Simulation summary

We ran WC on BaFeF4 in Cmc21 (spins alternating (001) planes) and found that its net spin moment is 0.00 μ_B/atom. Experiment gives SbIn (F-43m) a volume of 34.12 Å³/atom (diffraction). When CsCl-type SbIn in Pm-3m is calculated with PBE, the V/N is 27.5 Å^3/atom. We ran MACE-MPA-0 (machine-learned potential) on CdMnO2 in R3m (remark: not the ground state) and found that its V/N is 15.6 Å^3/atom. We ran MACE-MPA-0 (machine-learned potential) on CoSb6Te2 in P-62m (at 2 GPa) and found that its V/N is 26.0 Å^3/atom. We ran PBE on GaAl3N4 in Cm (-1.5% biaxial strain in the (001) plane, other dimensions held) and found that its electron effective mass m* is 0.29 mₑ. We ran r²SCAN on Ge9SnSi2 in Cm (+1.5% uniaxial strain along [010]) and found that its lattice constant a is 14.95 Å, its b-axis length is 4.077 Å, its lattice constant c is 9.603 Å, its mass density is 4.896 g/cc, its average nearest-neighbor distance is 2.447 Å and its smallest first-neighbour distance of tin is 2.583 Å. We ran LDA on La2BiFeO6 in R-3 and found that its highest spin moment of any atom is 4.036 μ_B. When chalcopyrite-type zinc tin antimonide (+1.6% uniaxial strain along [001], other dimensions held) is calculated with PET-MAD-S 1.6 (machine-learned potential) (remark: without LO-TO splitting), the highest optical phonon frequency at Γ is 199 cm^-1. When GeSi4C4Sn in P3m1 (at 2 GPa) is calculated with rev-vdW-DF2, the V/N is 13.1 Å^3/atom. When B2NP in Amm2 is calculated with PET-OMat-S+D3(BJ) (machine-learned potential) (remark: without LO-TO splitting), the highest optical phonon frequency at Γ is 1380 cm^-1. We ran PW91 on a sheet of GaTe and found that its computed Eg (direct) is 2.003 eV. We ran LDA on Mo4SSeTe6 in Pm (remark: doubtful: it includes the strain energy of another functional's geometry) and found that its ΔEf is -0.42 eV/atom.